Within r²SCAN, Ti2MnPt2CoAl2 [C222] (P-4m2-ordered) (remark: doubtful) is found to have a mean atomic volume of 13.8 A^3/atom.
stannite Cu2CdSnS4 [I-42m] (-1% uniaxial strain along [100]) was studied in r²SCAN, where its mean atomic volume equals 21.2 A^3/atom.
SrCaTe4 [P4/nbm] (under uniaxial strain of -0.8% in the [110] direction) was studied in GGA-PBEsol, where its mean atomic volume equals 31.6 A^3/atom.
Within HSE06+D3, C22H24S2 [P-1] is found to have a mean atomic volume of 9.4 A^3/atom. In the lab, C22H24S2 (P-1) shows a volume of 9.79 Å³/atom (300 K, diffraction).